At the DD-r2SCANH with spin-orbit coupling level, MoNa2O6Th (Cmc21) shows a calculated band gap of 5.73 eV.
At the DFT (r2SCAN) level, Ir4Na3O12 (P1) shows a maximum local moment m_max of 0.61 μ_B, a magnetization of 0.00 T and an energy advantage of parallel spin alignment over the best alternative arrangement of -19.6 meV per magnetic atom.
At the r2SCAN+rVV10 level, AlIn3S8Tl4 (P63/mmc) shows a ΔEf of -0.76 eV atom⁻¹.
According to the study of doping limits (r2SCAN+rVV10, against HSE06's band edges), AsBiSe3 (C2/m) has a p-type doping limit above the VBM of 0.14 eV.
At the r2SCAN+rVV10 level, K2SSe3ZnZr (Cm) shows a ΔEf of -1.42 eV atom⁻¹.
Experiment gives FePt (P4/mmm) a formation enthalpy of -46 kJ/mol (high-temperature direct synthesis calorimetry). According to DFT (r2SCAN), FePt (P4/nmm) has a ΔEf of -0.22 eV atom⁻¹.
According to a fit to the RPA's screening (on r2SCAN's bands), GaIn2N3 (Cmc21) has an inverse screening length of 1.33 Å⁻¹.
According to DFT (r2SCAN), the Au2N2SiTi4(0001) surface (P63/mmc) has a specific surface energy of 1.05 J m-2.
According to DFT (r2SCAN), Al17Ca48Hf (P-1) has a maximum local moment m_max of 1.74 μ_B, a magnetization of 0.00 T, a spin polarization ratio at the Fermi energy (absolute value) of 0.00 % and an energy advantage of parallel spin alignment over the best alternative arrangement of -29 meV per magnetic atom.
According to DFT (r2SCAN), N6ReZr3 (Cmc21) has an atomic volume of 12.4 Å³/atom.
At the DFT (r2SCAN) level, RbBa7Sc4Nb4O24 (Cm) shows a calculated density of 5.86 g cm⁻³, a formation energy with respect to competing phases of 34 meV atom⁻¹ and an energy of cohesion of 6.41 eV atom⁻¹.
At the r2SCAN+D4 level, Bi2C2Sc2Zr (R3m) shows a calculated density of 7.35 g cm⁻³, a formation energy with respect to competing phases of 134 meV atom⁻¹ and a density of states at the Fermi level of 0.16 per eV per atom.
At the a Pourbaix diagram (r2SCAN, with tabulated energies of ions and oxides) level, scheelite O4SrW (I41/a) (pH: 7) shows an aqueous decomposition free energy ΔG_pbx at 1.23 V and pH 7 of 0.02 eV atom⁻¹, a dissolved plus gaseous atom fraction on an O- and H-free basis (pH = 7, E = 1.23 V) of 100 % and a volume ratio of oxygen-containing solid products to the parent phase at pH 7 and 1.23 V of 0.0.
At the DFT (r2SCAN) level, a neutral oxygen vacancy (VO) in Ni8O24TaTi7 (R3) (O-rich) shows a defect formation energy of 5.35 eV.
At the DFT (r2SCAN) level, C7Nb2Ti6 (P4332) shows a modulus of elasticity in shear of 176 GPa and a modulus of elasticity of 423 GPa.
According to r2SCAN+U, the AlO4W(111) surface (P21/c) has a specific surface energy of 1.51 J m-2.
According to DFT (r2SCAN), the (0001) surface of Y4Cu2Te3 (P-3m1) has a specific surface energy of 0.76 J m-2.
According to r2SCAN+rVV10, HfRe2N6 (C2/c) has a calculated density of 7.64 g cm⁻³, a formation energy with respect to competing phases of 206 meV atom⁻¹ and an energy of cohesion of 6.04 eV atom⁻¹.
At the r2SCAN+rVV10 level, the HLiO4Te(010) surface (Pc) shows an ionization potential (IP) of 6.87 eV.
Measurements on ZrO2 (P21/c) find a volume of 11.88 Å³/atom (diffraction). At the DFT (r2SCAN) level, monoclinic ZrO2 (P21/c) shows an atomic volume of 11.8 Å³/atom.
At the DFT (r2SCAN) level, monoclinic O2V (P21/c) shows a maximum local moment m_max of 0.86 μ_B, a magnetization of 0.40 T, a spin polarization ratio at the Fermi energy (absolute value) of 100 % and an energy advantage of parallel spin alignment over the best alternative arrangement of 55 meV per magnetic atom.
At the HISS level, Ba2HHfLuO5 (P4/mmm) shows a calculated bandgap energy Eg from HISS of 5.63 eV and an offset of the lowest direct gap above the band gap calculated with HISS of 0.00 eV.
According to r2SCAN+U, O8Ti4V (P1) has a surface oxygen vacancy formation energy of 5.40 eV.
At the DFT (PBEsol) level, Sr2MnTiO6 (P4/mmm) shows a ΔEf of -2.82 eV atom⁻¹.